* Sb2Te3 in P-3m1: r2SCAN+D3(BJ) volume 33.3 Å³ per atom [measured: Sb2Te3 (R-3m): volume = 31.97 Å³/atom (302 K, diffraction)]
* tetragonal Hf5Pt3 intermetallic in P-4m2, #115, uniaxial [001] strain of +1%: optPBE-vdW volume 19.1 Å³ per atom
* Zr4NbV3W4 in P2/m: PET-OMAD-S (machine-learned potential) volume 17.5 Å³ per atom
* CuPt-ordered AlAs2Ga, at a pressure of 2 GPa: r2SCAN volume 22.2 Å³ per atom
* Al2PAs in R-3m, +1.6% biaxial strain in the (0001) plane: r2SCAN volume 17.4 Å³ per atom
* cubic IrPTe in P2_13, #198: SOGGA11 volume 18.4 Å³ per atom
* tetragonal BrCs4IO in I4mm, #107: HSE06 volume 46.4 Å³ per atom
* Au8MnCu3 in C2/m: HSE06 volume 16.1 Å³ per atom
* tetragonal potassium cesium oxide (KCsO) in P4/nmm, #129: PBEsol volume 26.8 Å³ per atom
* GeSc2SeTe3 in R3m: LDA volume 25.9 Å³ per atom
* CaSe3 in Pc: r2SCANh+SOC volume 26.3 Å³ per atom
* Al4N2PAs in P-42m: LDA volume 14.8 Å³ per atom
* cubic calcium yttrium copper silicide (CaYCuSi) in F-43m, #216: r2SCAN+rVV10 volume 21.4 Å³ per atom
* orthorhombic indium sulfide (InS) in Pnnm, #58: LDA (remark: doubtful: it relaxed to a cell whose proportions differ from the given one's by over 8%) volume 22.1 Å³ per atom [measured: volume = 23.29 Å³/atom (diffraction)]
* rhombohedral cadmium oxide (CdO) in R3m, #160: PBEsol volume 16.1 Å³ per atom [measured: CdO (Fm-3m): volume = 12.95 Å³/atom (diffraction)]
* InAl2GaP2Sb2 in Pm: LDA volume 25.0 Å³ per atom
* triclinic S3Sb2 in P-1, #2: rVV10 volume 28.6 Å³ per atom [measured: S3Sb2 (Pnma): volume = 24.37 Å³/atom (diffraction)]
* cubic indium nitride (InN) in F-43m, #216, biaxially strained by -3% in the (110) plane: PBEsol volume 15.0 Å³ per atom [measured: unstrained InN (P63mc): volume = 15.39 Å³/atom (diffraction)]
* tetragonal cobalt nickel palladium silicide (Co4NiPd3Si4) in I-42m, #121: HSE12 (remark: doubtful) volume 13.8 Å³ per atom
* tetragonal GeRu6Si3Zn2 in I4mm, #107: r2SCAN volume 12.9 Å³ per atom
* orthorhombic PSeV in Immm, #71: PBEsol volume 14.8 Å³ per atom
* hexagonal Ti2Zn intermetallic in P6_3/mmc, #194: PBEsol volume 15.5 Å³ per atom
* rhombohedral strontium lanthanum tin oxide (SrLa2SnO6) in R3, #146: MACE-MPA-0 (machine-learned potential) volume 16.3 Å³ per atom
* rhombohedral gadolinium rubidium sulfide (GdRbS2) in R-3m, #166: PBEsol volume 27.0 Å³ per atom [measured: volume = 27.92 Å³/atom (293 K, diffraction)]